First-principles data

According to r2SCAN meta-GGA, Lu2Fe2P2N in C2/m has a density ρ of 8.49 g cm⁻³, a signed distance to the hull of all other phases (positive above) of 209 meV atom⁻¹, a cohesion energy of 5.26 eV atom⁻¹ and an electronic density of states at the Fermi level N(EF) of 0.36 per eV per atom. According to r2SCAN meta-GGA, tetragonal In2GeTe in I-42d has an E_f of -0.25 eV atom⁻¹. According to r2SCAN meta-GGA, tetragonal Fe-Co compound Fe5Co4 in I4/mmm has an elongation of the equilibrium crystal shape of 1, a flatness of the Wulff construction of 1, a Wulff-shape surface energy Σγ_hkl A_hkl/ΣA_hkl of 2.715 J/m², a formation energy at a particle size of 5 nm of 0.089 eV atom⁻¹ and a sphericity of the Wulff shape of 0.96. At the r²SCAN+rVV10 level, tetragonal ZnSr2Ge2O7 in P-421m shows a volume per atom of 14.6 A^3/atom. As measured, it has a volume of 14.84 Å³/atom (diffraction). At the r²SCAN+rVV10 level, a (01-12)-oriented rhombohedral Ca-Pd-Cu compound Ca2Pd3Cu surface in R-3m shows a work function of 3.44 eV. According to r²SCAN+rVV10, a (111)-oriented cubic Ca-Gd-Mg compound CaGdMg2 surface in Fm-3m has a surface formation energy of 0.96 J/m². According to r²SCAN+rVV10, orthorhombic rubidium erbium chloride Rb2ErCl5 in Pnma has an E_f of -2.56 eV atom⁻¹. According to r²SCAN+U, triclinic vanadium tungsten oxide V5W3O20 in P1 has a bulk modulus B of 121 GPa. According to r2SCAN meta-GGA, rhombohedral Mg3TeO6 in R3 has an EST (hole) of 0.979 eV and a position of the hole polaron level relative to the valence band edge of 2.37 eV. According to r2SCAN meta-GGA, tetragonal perovskite TiSnO3 in P4mm has an E_f of -2.46 eV atom⁻¹. According to r2SCAN meta-GGA, tetragonal Mg-Rh-In compound Mg4Rh5In in P4/mmm has a density ρ of 7.99 g cm⁻³, a signed distance to the hull of all other phases (positive above) of 20 meV atom⁻¹, a cohesion energy of 4.14 eV atom⁻¹ and an electronic density of states at the Fermi level N(EF) of 0.41 per eV per atom. At the r2SCAN meta-GGA level, cubic niobium sulfide NbS in Fm-3m shows a density ρ of 6.27 g cm⁻³, a cohesion energy of 5.32 eV atom⁻¹ and an electronic density of states at the Fermi level N(EF) of 0.742 per eV per atom. According to HSE06 hybrid DFT, RbPaO3 in Pm-3m has a computed E_gap of 4.97 eV. According to r2SCAN meta-GGA, MgV5O10 in P-1 has a modulus of rigidity (G) of 88 GPa and an elastic modulus of 229 GPa. According to r2SCAN meta-GGA, CaZrAu2Ga2 in P-6m2 has a density ρ of 9.09 g cm⁻³, a signed distance to the hull of all other phases (positive above) of -25 meV atom⁻¹, a cohesion energy of 4.12 eV atom⁻¹ and an electronic density of states at the Fermi level N(EF) of 0.23 per eV per atom. At the r2SCAN meta-GGA level, orthorhombic Mn4GeP in Pnma shows a density ρ of 6.44 g cm⁻³, a signed distance to the hull of all other phases (positive above) of 2 meV atom⁻¹, a cohesion energy of 3.75 eV atom⁻¹ and an electronic density of states at the Fermi level N(EF) of 0.31 per eV per atom. At the HSE06 hybrid DFT level, TiGeO4 in P-421m shows a computed direct gap Eg^dir of 3.26 eV and a computed band gap including spin-orbit coupling of 3.26 eV. At the DFT (PBEsol) level, hexagonal lutetium ruthenium boride LuRu3B2 in P6/mmm shows a volume per atom of 12.7 A^3/atom. Measurements on LuRu3B2 (P6/mmm) find a volume of 12.88 Å³/atom (diffraction). According to r²SCAN+rVV10, monoclinic RuAg24P7Te32 in Cm has a total magnetic moment per atom of 0.00 μB per atom. According to r2SCAN meta-GGA, cubic gadolinium aluminum oxide Gd3Al5O12 in Ia-3d has a volume per atom of 11.1 A^3/atom. According to r2SCAN meta-GGA, rhombohedral calcium platinum silicide Ca2Pt3Si in R-3m has a density ρ of 10.72 g cm⁻³, a signed distance to the hull of all other phases (positive above) of 5 meV atom⁻¹, a cohesion energy of 5.38 eV atom⁻¹ and an electronic density of states at the Fermi level N(EF) of 0.44 per eV per atom. At the r2SCAN meta-GGA level, tetragonal LaC2 in I4/mmm shows a density ρ of 5.27 g cm⁻³, a signed distance to the hull of all other phases (positive above) of -14 meV atom⁻¹, a cohesion energy of 6.71 eV atom⁻¹ and an electronic density of states at the Fermi level N(EF) of 0.33 per eV per atom. In the lab, it shows a density of 5.29 g/cm³ (tetragonal, 298 K). According to r2SCAN meta-GGA, rhombohedral lanthanum thorium carbide La2Th2C3 in R-3m has a volume per atom of 23.5 A^3/atom. According to the study of a defect (r²SCAN, along one configuration coordinate), Li at the Mg position in orthorhombic magnesium vanadium oxide Mg3V2O8 in Cmce has a Huang-Rhys factor of the defect of 15.1 and a room-temperature spectral width of the acceptor emission of 0.74 eV.